DFT results

Crystal	Symmetry	System	Functional	Remark	Average volume per atom [Å^3/atom]	experimental value
Tl2CsScF6	I4/m, #87	-	SevenNet-0 (machine-learned potential)	-	21.6	-
Mn<sub>2</sub>AuZn	P4/mmm, #123	-1% uniaxial strain along [110]	SevenNet-l3i5 (machine-learned potential)	doubtful: it relaxed to a cell whose proportions differ from the given one's by over 8%	15.7	-
HfZrO<sub>4</sub>	Cmmm, #65	-1% biaxial strain in the (001) plane	GGA-PBEsol	-	12.4	-
HgCdSe<sub>2</sub>	P3m1, #156	at 4 GPa	Stillinger-Weber (force field)	-	26.1	-
CrFe<sub>3</sub>Tl<sub>2</sub>Se<sub>4</sub>	P-4m2, #115	-	rev-vdW-DF2	-	19.7	-
CaZnO<sub>2</sub>	I4<sub>1</sub>/amd, #141	-	MACE-MPA-0 (machine-learned potential)	-	12.2	-
In<sub>2</sub>GaSb<sub>3</sub>	I-4m2, #119	-	PET-OMat-S+D3(BJ) (machine-learned potential)	-	32.9	-
rock-salt YSb	Fm-3m	-	revTPSS	-	29.3	volume = 29.28 Å³/atom (diffraction)
MgZn2O3	Imm2	+2% biaxial strain in the (001) plane	rigid-ion Morse (force field)	-	11.9	-
silver subfluoride (Ag<sub>2</sub>F)	-	-	PBE+SOC	-	15.4	volume = 14.56 Å³/atom (diffraction)
GaAlNP	P3m1, #156	-	GGA-PBEsol	-	15.0	-
B2 MgSc	-	+2% uniaxial strain along [110]	r²SCAN	-	23.5	-
wurtzite ZnO	P63mc	at 2 GPa	rigid-ion Morse (force field)	-	11.5	ZnO (P63mc) at ambient pressure: volume = 11.80 Å³/atom (diffraction)
La<sub>2</sub>ScAlO<sub>6</sub>	R-3, #148	+1% uniaxial strain along [1-100]	GGA-PBEsol	-	12.0	-
rock-salt TiN	Fm-3m	+1.6% uniaxial strain along [111]	PET-OMAD-S (machine-learned potential)	-	9.3	unstrained TiN (Fm-3m): volume = 9.51 Å³/atom (diffraction)
wurtzite GaSb	P63mc	-0.5% uniaxial strain along [11-20]	PW91	-	30.2	-
YNi<sub>2</sub>Si<sub>2</sub>	I4/mmm, #139	+2% uniaxial strain along [001]	GGA-PBE	-	15.1	unstrained YNi2Si2 (I4/mmm): volume = 14.97 Å³/atom (diffraction)
HfSSe	P3m1, #156	-4.5% uniaxial strain along [0001]	rev-vdW-DF2	-	22.3	-
GeSiN2O	Cc	-	GGA-PBEsol	-	12.9	-
HgZnSSe	R3m, #160	-	Stillinger-Weber (force field)	-	23.8	-
ThGa<sub>2</sub>C	R-3m, #166	-	r²SCAN	-	19.3	-
MgCd<sub>3</sub>S<sub>2</sub>Se<sub>2</sub>	P3m1, #156	-	PET-OMAD-S (machine-learned potential)	-	25.9	-
BaSnO2Te	P4/mmm	-	GGA-PBE	-	22.9	-
Zr<sub>5</sub>CN<sub>4</sub>	R-3m, #166	at 2 GPa	PET-MAD-S 1.6 (machine-learned potential)	-	12.2	-